Calculated properties

hexagonal MnPtGa was studied in r²SCAN+rVV10, where its net spin moment equals 1.35 μB/atom. As measured, it has a saturation moment per atom of 0.8767 μB (Ni2In type, powder, 4 K, VSM magnetometry).
Within r²SCAN, SrMgIn3 in I-4m2, no. 119 is found to have an E_f of -0.44 eV per atom.
TaCu2 in I4/mmm, no. 139 was studied in EAM (force field), where its atomic volume equals 13.5 Å³ per atom.
Within vdW-DF-cx, SrCa2F6 in P-31m, no. 162 is found to have a G_Hill of 23.30 GPa, a Young's modulus E in the Hill approximation of 61.95 GPa, a C11 of 109.0 GPa, a C12 of 57.60 GPa and a C13 of 50.92 GPa.
Within PET-OMAD-S (machine-learned potential), TiAgAl in Immm, no. 71 is found to have a lowest zone-center optical phonon frequency (negative if imaginary) of 63.74 cm⁻¹.
TaCrIr10 in C2/m, no. 12 was studied in r²SCAN+rVV10, where its atomic volume equals 14.2 Å³ per atom.
Ru3Ga in I4/mmm, no. 139 was studied in GGA-PBEsol, where its C13 equals 219.2 GPa, its C33 equals 380.8 GPa, its C44 equals 128.8 GPa, its ν (Hill average) equals 0.344, its speed of sound (longitudinal, polycrystalline) equals 5.928 km s⁻¹ and its shear sound speed (polycrystalline) equals 2.894 km s⁻¹.
Within GGA-PBEsol, L21 NbRu2Al (remark: doubtful) is found to have an electron-phonon coupling constant λ of 0.066 and an average distance an electron travels between collisions at room temperature of 33.24 nm.
Within HSE, HfTa2N in P4/nmm (at 6 GPa) is found to have an atomic volume of 14.8 Å³ per atom.
Within PET-MAD-S 1.6+D3(BJ) (machine-learned potential), FrYS2 in P6_3/mmc, no. 194 is found to have a C44 of 18.22 GPa, a ν (Hill average) of 0.260, a speed of sound (longitudinal, polycrystalline) of 3.791 km s⁻¹, a shear sound speed (polycrystalline) of 2.158 km s⁻¹ and a Debye temperature from elastic constants of 230.7 K.
P2Se in P21/m (-1.5% biaxial strain in the (001) plane) was studied in LDA, where its ΔE vs. the undeformed cell equals 4.566 meV atom⁻¹ and its mean in-plane normal stress in the tension-positive convention equals -2.392 GPa.
Within HSE12s, Mo2O3 (dimolybdenum trioxide) in R-3c, no. 167 (+1.5% uniaxial strain along [11-20]) is found to have an atomic volume of 10.2 Å³ per atom.
Within LDA, K2Pb2S3 in C2/m is found to have a theoretical min. direct gap of 1.130 eV.
Within r²SCAN, SrSnS2 in P4/mmm (on the lattice of CaSnS2) (remark: without LO-TO splitting) is found to have a highest optical phonon frequency at Γ of 278 cm⁻¹.
AlRh in Cmmm was studied in HSE, where its theoretical band gap equals 0.00 eV.
Within SG4, In5GaAs2Sb4 in P3m1 is found to have a G_Hill of 21.66 GPa, a Young's modulus E in the Hill approximation of 56.33 GPa, a C11 of 79.60 GPa, a C12 of 31.45 GPa, a C13 of 27.91 GPa and a C33 of 90.10 GPa.
Zn2OCl2 in P-3m1, no. 164 was studied in RPA@r²SCAN, where its E_f equals -1.36 eV per atom.
Within PET-OMAD-S (machine-learned potential), Au2PdSn in R3m, no. 160 is found to have a lowest zone-center optical phonon frequency (negative if imaginary) of 71.75 cm⁻¹.
Pb2GeTe2F2 in P-4m2, no. 115 (on the lattice of Ba2GeTe2F2) was studied in HSE, where its theoretical min. direct gap equals 0.963 eV.
HgSbP in Cm, no. 8 was studied in rVV10 (remark: doubtful), where its cell length c equals 7.342 Å.
NiCu2 in P-3m1, no. 164 (+2.25% uniaxial strain along [11-20], other dimensions held) was studied in WC, where its theoretical band gap equals 0.00 eV.
TiMoTe4 in P-6m2, no. 187 was studied in LDA, where its E_f equals -0.45 eV per atom.
TaRu2Cu in I-4m2 was studied in MACE-MPA-0 (machine-learned potential) (remark: without LO-TO splitting), where its highest optical phonon frequency at Γ equals 201 cm⁻¹.
Li2SbTe in Amm2, no. 38 was studied in GGA-PBEsol, where its calculated density equals 4.548 g/cc, its mean nearest-neighbour distance equals 2.750 Å, its a-axis length equals 5.117 Å, its length of lattice vector b equals 4.038 Å, its cell length c equals 9.304 Å and its mean bond length between the Li site and its 7 nearest neighbours equals 2.849 Å.
rock-salt CsF in Fm-3m was studied in rSCAN, where its m_e* equals 0.42 m₀.
Within PET-OMat-S (machine-learned potential), Ta3Nb2CN4 in P-6m2 is found to have an atomic volume of 11.1 Å³ per atom.
Within GGA-PBEsol, zinc-blende indium mononitride (remark: without LO-TO splitting) is found to have a highest optical phonon frequency at Γ of 453 cm⁻¹. Experiment gives InN (F-43m) a highest zone-centre phonon of 457 cm⁻¹ (film, Raman scattering).
CaLiScIn in F-43m, no. 216 was studied in GGA-PBEsol, where its atomic volume equals 24.0 Å³ per atom.
Ca3MgO4 in Cmmm, no. 65 (+0.8% uniaxial strain along [001]) was studied in r²SCAN, where its a-axis length equals 6.593 Å, its length of lattice vector b equals 9.308 Å, its cell length c equals 3.328 Å, its calculated density equals 3.391 g/cc, its mean nearest-neighbour distance equals 2.296 Å and its d_min(Ca–first shell) equals 2.329 Å.
Within GGA-PBEsol, ordered Cs2AuSb0.5As0.5 in Amm2, no. 38 is found to have a m_e* of 0.44 m₀.
Within r²SCAN, ordered Ga0.5Al0.5BN2 in Amm2, no. 38 is found to have a maximum distance from Ga to its first-shell neighbors of 1.889 Å.
Within r²SCAN+D4, Ba2CN2Br2 in C2/m (-0.5% biaxial strain in the (001) plane) is found to have an atomic volume of 26.5 Å³ per atom.